DFT results

Task: estimate the GGA-PBEsol result for tetragonal Pt₅CuZn₄ (P4/mmm).
Answer: DOS within ~0.2 eV of EF 0.272 states/eV per atom

Task: estimate the HISS result for cubic AuIn₂ (Fm3̄m) (+0.75% uniaxial strain along [111]).
Answer: calculated energy gap 0.00 eV
When unstrained AuIn2 (Fm-3m) is measured, the band gap is 0 eV (a metal, no gap).

Q: What does DFT-LDA give for 1T-VSe2 (P-3m1) (at 0.5 GPa) (remark: doubtful)?
A: The mean atomic volume is 17.9 Å³/atom.

Task: estimate the LAK result for cubic HfRu₃C (Pm3̄m) (+0.8% biaxial strain in the (110) plane).
Answer: DOS within ~0.2 eV of EF 0.265 states/eV per atom

Q: What does evGW0@r²SCAN give for B-Ta₂O₅?
A: The calculated energy gap is 4.89 eV.
When Ta2O5 (Amm2) is measured, the band gap is 4.0 eV (powder, diffuse reflectance).

Q: What does rVV10 give for trigonal SiSb₄Se₇ (P3̄m1)?
A: The calculated energy gap is 0.00 eV.

Task: estimate the r²SCAN+rVV10 result for monoclinic Hf₈Ir₄As₃P (Cm) (remark: doubtful: it includes the strain energy of another functional's geometry).
Answer: E_form -1.05 eV per atom

Task: estimate the DFT-LDA result for tetragonal Cs₂Ba₂PAs (P4mm) (remark: doubtful).
Answer: hole effective mass mh* harmonically averaged over directions 1.001 m_0

Task: estimate the GGA-PBEsol result for triclinic Zn₂In₂GaGe (P1̄) (P-1 order with 67% unlike pairs).
Answer: E_form 0.07 eV per atom

Q: What does GGA-PBEsol give for tetragonal FeCo₃Ni₁₂ (P4/mmm)?
A: The net magnetization is 0.96 Bohr magnetons per atom.

Task: estimate the PBEsol+D3(BJ) result for orthorhombic NaAgS (Cmme).
Answer: calculated energy gap 2.20 eV

Task: estimate the HSE result for double perovskite Ba₂LuRuO₆ (started as P-1) (remark: not the ground state).
Answer: mean atomic volume 14.2 Å³/atom
In experiments on it, the volume is 14.15 Å³/atom (diffraction).

Task: estimate the HSE06+D3 result for C16H4Br4N4 (P-1).
Answer: lattice parameter a 6.085 angstrom, unit-cell parameter b 6.069 angstrom, lattice parameter c 11.33 angstrom, density ρ 2.385 g/cm^3, average nearest-neighbour interatomic distance 1.338 angstrom and shortest Br nearest-neighbour distance 1.872 angstrom

Task: estimate the rVV10 result for C8H9NSe (P-1).
Answer: maximum distance from N to its first-shell neighbors 1.041 angstrom

Q: What does PBEsol+DMFT give for orthorhombic Ni₃Se₂ (Cmcm) (on the lattice of Ni3S2)?
A: The calculated energy gap is 0.00 eV.

Q: What does GGA-PBEsol give for tetragonal PrTiGe (P4/nmm) (+2.4% biaxial strain in the (100) plane) (remark: doubtful)?
A: The net magnetization is 0.74 Bohr magnetons per atom.

Q: What does GGA-PBEsol give for rhombohedral CsLaSeTe (R3m)?
A: The calculated Eg^dir is 2.006 eV.

Task: estimate the GGA-PBEsol result for monoclinic InNbP₂O₈ (C2/m) (remark: doubtful: two programs disagree under PBEsol).
Answer: hole effective mass mh* harmonically averaged over directions 2.409 m_0

Q: What does SevenNet-l3i5 (machine-learned potential) give for rhombohedral TlBiF₆ (R3̄)?
A: The mean atomic volume is 19.1 Å³/atom.

Q: What does GGA-PBEsol give for rhombohedral Ga₄Al₃P₂As₅ (R3m)?
A: The mean atomic volume is 22.1 Å³/atom.

Task: estimate the r²SCAN result for Ba2CuB2O6 (R-3m).
Answer: DOS within ~0.4 eV of EF 0.196 states/eV per atom, spin polarization ratio near the Fermi energy -99.92 % and max. atomic spin moment ms 0.688 Bohr magnetons

Task: estimate the optB86b-vdW result for tetragonal La₂Pd₄Sn₃Si (P4̄m2).
Answer: DOS within ~0.2 eV of EF 0.566 states/eV per atom

Task: estimate the r²SCAN result for rhombohedral KBiCl₆ (R3̄m) (remark: doubtful).
Answer: hole effective mass mh* harmonically averaged over directions 1.780 m_0

Q: What does r²SCAN give for monoclinic Zr₄Cu₄Si₃Ge (Pm) (on the lattice of Zr4Ir4Si3Ge)?
A: The DOS within ~0.4 eV of EF is 0.430 states/eV per atom.

Task: estimate the PBEsol+DMFT result for orthorhombic TaRh₂ (Cmmm) (-0.75% biaxial strain in the (100) plane).
Answer: maximum PM-phase persistent d-shell moment 0.043 Bohr magnetons, largest instantaneous d-shell magnetic moment 1.255 Bohr magnetons and quasiparticle mass enhancement 1/Z 1.088

Q: What does HSE give for tetragonal VMoNi₈ (P4/m) (-0.8% uniaxial strain along [100])?
A: The calculated energy gap is 0.00 eV.

Task: estimate the GGA-PBEsol result for rhombohedral Al₅SeP₄ (R3̄m).
Answer: mean atomic volume 16.6 Å³/atom

Q: What does r²SCAN give for orthorhombic Ti₅C₄N (Immm) (+2.25% biaxial strain in the (010) plane)?
A: The maximum distance from N to its first-shell neighbors is 2.223 angstrom and the strain along the (010) plane normal is -0.956 %.

Task: estimate the PET-MAD-S 1.6 (machine-learned potential) result for monoclinic Hf₂Pd₃Au₄ (C2/m) (+2.4% uniaxial strain along [010]).
Answer: mean atomic volume 16.9 Å³/atom

Task: estimate the SevenNet-l3i5 (machine-learned potential) result for hexagonal TiNi₇ (P6̄m2).
Answer: elastic constant C44 56.45 GPa, Hill-averaged Poisson ratio 0.349, vL (polycrystal) 5.745 km s⁻¹, transverse wave speed cT in a polycrystalline solid 2.770 km s⁻¹ and Debye temperature from elastic wave velocities 414.8 K

Task: estimate the GGA-PBEsol result for CrTe2 (Pnnm) (+1% biaxial strain in the (001) plane) (remark: not the ground state).
Answer: calculated energy gap 0.00 eV

Task: estimate the v2-sregTM result for tetragonal Ta₃Pd₂ (I4/mmm) (+1.5% biaxial strain in the (100) plane).
Answer: DOS within ~0.2 eV of EF 0.698 states/eV per atom